{"formula": "tetragonal GeBiSbS4", "sg": "I-4m2, #119", "xc": "SCAN", "remark": "doubtful: it includes the strain energy of another functional's geometry", "formation energy [eV atom⁻¹]": -0.17}
{"formula": "cubic K2ZnZrO4", "sg": "F-43m, #216", "case": "P = 1.5 GPa", "xc": "mBJ", "theoretical bandgap energy [eV]": 4.44}
{"formula": "wurtzite AlAs", "sg": "P63mc", "case": "+3% biaxial strain in the (0001) plane", "xc": "PBEsol", "cell volume per atom [A^3/atom]": 24.0, "measured": "unstrained AlAs (F-43m): volume = 22.67 Å³/atom (diffraction)"}
{"formula": "AlN", "sg": "Fm-3m", "xc": "PBE", "remark": "doubtful: it includes the strain energy of another functional's geometry", "energy relative to wurtzite [meV per atom]": 169.9}
{"formula": "boehmite (HAlO2)", "sg": "Cmc21, #36", "case": "under biaxial strain of -0.8% in the (010) plane", "xc": "PBE+D3(BJ)", "distance from O to its farthest first-shell neighbor [Å]": 1.956, "strain component in the direction normal to (010) [%]": 0.548}
{"formula": "pyrochlore Yb2Ti2O7", "case": "(001) in-plane biaxial strain of +4.5%, no out-of-plane cell relaxation", "xc": "PBEsol", "lowest optical phonon frequency at Γ (imaginary shown as negative) [cm-1]": -156.4, "⟨ε_∞⟩": 6.112, "zero-frequency electronic refractive index (directional average)": 2.472, "n_e − n_o": -0.035}
{"formula": "trigonal ordered WS1.5Se0.5", "sg": "P3m1, #156", "case": "under biaxial strain of +2.4% in the (0001) plane", "xc": "PBE0@PBE", "theoretical bandgap energy [eV]": 1.66}
{"formula": "rhombohedral LiBiTiSnO6", "sg": "R3, #146", "case": "uniaxially strained by +1.5% along [11-20]", "xc": "PBEsol", "cell volume per atom [A^3/atom]": 12.0}
{"formula": "rock-salt YbO", "xc": "PBE", "remark": "doubtful", "cell volume per atom [A^3/atom]": 13.3, "measured": "volume = 14.35 Å³/atom (diffraction)"}
{"formula": "rhombohedral PbTiO3", "sg": "R3m, #160", "case": "uniaxially strained by -1% along [0001]", "xc": "PBE", "theoretical bandgap energy [eV]": 2.42}
{"formula": "orthorhombic PdFe2Pt4Ni5", "sg": "Pmm2, #25", "xc": "PBE", "theoretical bandgap energy [eV]": 0.00}
{"formula": "ordered GeS0.25Se0.25Te0.5", "case": "2D sheet, biaxial in-plane strain ε = +0.8%", "xc": "vdW-DF-cx", "theoretical minimum direct energy gap [eV]": 0.830}
{"formula": "tetragonal ordered Ba0.5Sr0.5HfO3", "sg": "P4/mmm, #123", "xc": "LDA", "cell volume per atom [A^3/atom]": 13.7}
{"formula": "hexagonal CoAl", "sg": "P-6m2, #187", "xc": "PBE", "average DOS within approximately ±0.2 eV of the Fermi level [states/eV per atom]": 0.657, "Fermi velocity averaged over the Fermi surface [10⁵ m/s]": 4.459, "degree of spin polarisation around E_F [%]": -19.61, "highest spin moment of any atom [μ_B]": 0.699, "Drude plasma energy ħω_p averaged over directions [eV]": 5.933, "ω_p (basal plane) [eV]": 4.339}
{"formula": "NbW3S8", "case": "2D sheet", "xc": "GFN1-xTB (tight binding)", "average DOS within approximately ±0.2 eV of the Fermi level [states/eV per atom]": 0.505}
{"formula": "demicheleite-(I) (BiSI)", "sg": "Pnma", "case": "+3% uniaxial strain along [010]", "xc": "PBE+D3(BJ)", "static dielectric constant": 44.2}
{"formula": "MnPt2Pd9", "sg": "P-3m1", "case": "on the lattice of MnPt2Ni9", "xc": "r2SCAN", "highest spin moment of any atom [μ_B]": 3.798}
{"formula": "zinc-blende Si0.5Ge0.5", "xc": "GFN1-xTB (tight binding)", "VRH shear modulus G [GPa]": 39.23, "E_Hill [GPa]": 100.5, "second-order elastic constant C11 [GPa]": 114.6, "second-order elastic constant C12 [GPa]": 57.30, "second-order elastic constant C44 [GPa]": 48.44}
{"formula": "Mo4RuCo", "sg": "R-3m", "xc": "LDA", "average DOS within approximately ±0.2 eV of the Fermi level [states/eV per atom]": 1.400}
{"formula": "SnGe3Se4", "sg": "Pm", "case": "+3% biaxial strain in the (001) plane", "xc": "LDA", "m_e* [mₑ]": 0.27}
{"formula": "orthorhombic Mn2Nb4Si3Ge2", "sg": "Ibam, #72", "xc": "PBE", "length of lattice vector a [Å]": 8.014, "unit-cell parameter b [Å]": 16.32, "c-axis lattice parameter [Å]": 5.050}
{"formula": "bct Sn", "sg": "I4/mmm", "case": "started as Immm", "xc": "MACE-MPA-0 (machine-learned potential)", "cell volume per atom [A^3/atom]": 27.4, "measured": "volume = 29.51 Å³/atom (diffraction)"}
{"formula": "hexagonal Na2ZrWS4", "sg": "P-6m2, #187", "case": "under biaxial strain of +1% in the (11-20) plane", "xc": "PET-OMAD-S (machine-learned potential)", "E(ε) − E(0) [meV per atom]": 1.280, "mean in-plane stress (negative in compression) [GPa]": 1.175}
{"formula": "WTiO4", "sg": "Cmmm", "case": "-4.5% biaxial strain in the (100) plane, other dimensions held", "xc": "PBE", "average DOS within approximately ±0.2 eV of the Fermi level [states/eV per atom]": 0.561, "E(ε) − E(0) [meV per atom]": 96.31, "mean in-plane stress (negative in compression) [GPa]": -34.42}
{"formula": "lonsdaleite (C)", "case": "(0001) in-plane biaxial strain of +2%, no out-of-plane cell relaxation", "xc": "MACE-MPA-0 (machine-learned potential)", "E(ε) − E(0) [meV per atom]": 17.60, "mean in-plane stress (negative in compression) [GPa]": 23.76}
{"formula": "Co2CrSi", "sg": "Fm-3m", "xc": "WC", "magnetization M [μ_B/atom]": 1.00}
{"formula": "fcc Pd", "case": "+1% axial strain along [111] at fixed cross-section", "xc": "PET-OMAD-S (machine-learned potential)", "E(ε) − E(0) [meV per atom]": 1.356, "applied uniaxial stress (σ > 0 for tension) [GPa]": 2.860}
{"formula": "orthorhombic CuBiSCl2", "sg": "Cmcm, #63", "case": "uniaxially strained by -2% along [100]", "xc": "PBE+D3(BJ)", "cell volume per atom [A^3/atom]": 21.2, "measured": "unstrained CuBiSCl2 (Cmcm): volume = 21.81 Å³/atom (diffraction)"}
{"formula": "orthorhombic ordered Mg0.5Zn0.5Se0.25Te0.75", "sg": "Fmm2, #42", "xc": "r2SCAN", "crystal density [g/cm3]": 4.541, "⟨d_NN⟩ [Å]": 2.583, "length of lattice vector a [Å]": 8.664, "unit-cell parameter b [Å]": 8.724, "c-axis lattice parameter [Å]": 12.41, "average Zn-site bond length (4 nearest neighbors) [Å]": 2.623}
{"formula": "HfSi5C6", "sg": "P3m1", "xc": "PET-OMat-S (machine-learned potential)", "formation energy [eV atom⁻¹]": -0.15}
{"formula": "rhombohedral CuBiPI", "sg": "R3m, #160", "xc": "PET-OMat-S (machine-learned potential)", "lowest optical phonon frequency at Γ (imaginary shown as negative) [cm-1]": 47.60}
{"formula": "rhombohedral AgCu7O4", "sg": "R-3m, #166", "xc": "PBEsol", "length of lattice vector a [Å]": 6.063, "c-axis lattice parameter [Å]": 14.89, "crystal density [g/cm3]": 6.481, "⟨d_NN⟩ [Å]": 1.850}